Simulation summary

When a (010) slab of monoclinic AgCuAl in P2_1/m, No. 11 (11.0 Å film) is calculated with DFT-PBEsol, the surface energy σ is 1.09 J/m2.

When a two-dimensional (2D) nanosheet of trigonal SiBiTe3 in P-31m, No. 162 (1 layer) is calculated with rVV10, the conduction-band effective mass is 0.12 mₑ.

We ran MACE-MPA-0 (machine-learned potential) on a neutral Ir-on-Mo antisite in MoIr2Co in I4/mmm (32-atom cell, from the pure elements) and found that its defect formation energy is 0.69 eV.

We ran SOGGA on a (10-10) slab of rhombohedral Bi2SbTe in R-3m, No. 166 (8.0 Å film) (remark: doubtful: it includes the strain energy of another functional's geometry) and found that its surface energy σ is 0.42 J/m2.

We ran PET-OMat-S (machine-learned potential) on a chromium atom occupying a silicon lattice site (Cr_Si) in orthorhombic CoNiSi in Pnma, No. 62 (1 in 8) and found that its ΔE_sub is 2.09 eV.

We ran PET-OMAD-S (machine-learned potential) on a (10-11) slab of trigonal ordered W0.5Mo0.5Ru3 in P-3m1, No. 164 (8.3 Å film) and found that its surface energy σ is 3.04 J/m2.

When a (11-20) slab of rhombohedral ordered Cs0.2Rb0.8I in R-3m, No. 166 (7.8 Å film) is calculated with DFT-r2SCAN, the calculated energy band gap is 3.92 eV.

When tetragonal Pt5NiCu4 in P4/mmm, No. 123 is calculated with DFT-PBEsol, the stiffness matrix element C13 is 201.1 GPa, the stiffness matrix element C33 is 255.7 GPa, the stiffness matrix element C44 is 105.6 GPa, the maximum local spin moment is 0.812 μB, the VRH Poisson's ratio is 0.352 and the polycrystalline longitudinal sound velocity is 4.526 km/s.

We ran DFT-r2SCAN on an aluminum atom occupying a gallium lattice site (Al_Ga) in tetragonal Zr2PdGa in P4/mmm, No. 123 (25% Al) and found that its density of states N(E) averaged over approximately EF ± 0.4 eV is 0.733 states/eV per atom.

When a neutral Si vacancy in MgRhSi2 in Cmcm (32-atom cell) is calculated with DFT-r2SCAN, the mean outward relaxation of the nearest neighbours around the defect is -0.035 Å and the maximum change in position of a host atom is 0.362 Å.

As measured, HgS (F-43m) has an optical gap of 0.54 eV (film, absorption edge from transmission and reflection). When a zinc atom occupying a mercury lattice site (Zn_Hg) in β-HgS in F-43m, No. 216 (3.7% Zn) is calculated with DFT-HSE06 (remark: doubtful: differences from other cells or methods may come from unequal k-meshes, smearings or other settings), the calculated largest gap near EF is 0.527 eV and the calculated energy gap between occupied and unoccupied states is 0.527 eV.

We ran DFT (LDA) on the (110) surface of Cd2OSe in Cmc21 (7.2 Å film) (remark: doubtful: the cells may differ in a second way, such as a distortion that only some of them made, so their differences needn't come from the stated change) and found that its EA is 4.73 eV.